| crystal | space group | case | functional | remark | result | expt. |
|---|---|---|---|---|---|---|
| HfTa | Pm-3m | - | HSEsol | - | mean density of states in a window of roughly ±0.2 eV centred on EF 1.584 states/eV per atom; avg. Fermi velocity vF 4.791 10⁵ m/s | - |
| C2H8MnN2O4Te2 | P21/c | external pressure of 8 GPa | rVV10 | - | average electron effective mass 0.64 m0 | - |
| LaYSiN2O2 | P3m1 | at the lattice parameters of LaYCN2O2 | LAK | - | average electron effective mass 0.49 m0 | - |
| InAl3P2SbAs | Cm | (100)-plane biaxial strain: +2%, cell clamped out of plane | DFT-HSE06 | - | average electron effective mass 0.15 m0 | - |
| Cu2ZnSi2 | C2/m | - | DFT-HSE06 | - | mean density of states in a window of roughly ±0.2 eV centred on EF 0.232 states/eV per atom | - |
| krypton | Im-3m | external pressure of 4 GPa | DFT (LDA) | - | calculated minimum vertical band gap 7.160 eV | Kr (solid, Fm-3m) at ambient pressure: band gap = 11.7 eV (20 K, optical absorption) |
| scandium(III) sulfide | R-3m | - | MS2 | - | photon energy at which the absorption coefficient reaches 10 μm⁻¹ 2.787 eV; reflectivity at 589 nm 24.16 %; optical constant n at 589 nm 2.934; extinction coefficient κ (λ = 589 nm) 0.000; optical constant n at 193 nm 1.597; extinction coefficient κ (λ = 193 nm) 1.373 | - |
| IrAlO4 | Pmmn | - | DFT-PBEsol | - | formation enthalpy -1.8 eV per atom | - |
| Rb2NaCoH6 | P-3m1 | - | DFT-HSE06 | - | photon energy at which the absorption coefficient reaches 10 μm⁻¹ 5.061 eV; reflectivity at 589 nm 6.525 %; optical constant n at 589 nm 1.686; extinction coefficient κ (λ = 589 nm) 0.000; optical constant n at 193 nm 1.561; extinction coefficient κ (λ = 193 nm) 0.693 | - |
| GaSiO3 | P-31m | - | MACE-MPA-0 (machine-learned potential) | - | K0 139 GPa | - |
| Cd2BiPO6 | Cmc21 | - | DFT-r2SCAN | doubtful: two programs disagree under PBEsol | direction-averaged hole mass mh (harmonic mean) 3.509 m0 | - |
| BaSrPb | P4/nmm | at the lattice parameters of BaCaPb | DFT-PBEsol | - | shear modulus (VRH average) 13.59 GPa; aggregate Young's modulus Y (VRH) 35.63 GPa; single-crystal elastic constant C11 49.37 GPa; single-crystal elastic constant C12 14.96 GPa; single-crystal elastic constant C13 25.23 GPa; single-crystal elastic constant C33 57.52 GPa | - |
| UCoAs2 | P4/nmm | - | DFT-r2SCAN | - | mean density of states in a window of roughly ±0.2 eV centred on EF 0.863 states/eV per atom; electron spin polarization in an energy window around EF 62.67 %; highest spin magnetic moment among all atomic sites 1.642 μ_B | - |
| RhCu7 | P-6m2 | external pressure of 5 GPa | DFT-PBEsol | - | mean density of states in a window of roughly ±0.2 eV centred on EF 0.396 states/eV per atom | - |
| arsenic selenide | C2/m | uniaxial strain ∥ [010]: -2% | HSE06+D3 | - | volume 24 Å^3/atom | unstrained As2Se3 (C2/m): volume = 23.13 Å³/atom (diffraction) |
| MgZnHg2Te4 | I-42m | - | DFT-HSE06 | - | unit-cell edge length a 6.450 Å; lattice parameter c 12.79 Å; volumetric mass density 6.250 g/cc; average nearest-neighbor distance 2.730 Å; shortest bond length from Zn to its first coordination sphere 2.673 Å; maximum first-shell Zn–neighbour separation r_max 2.673 Å | - |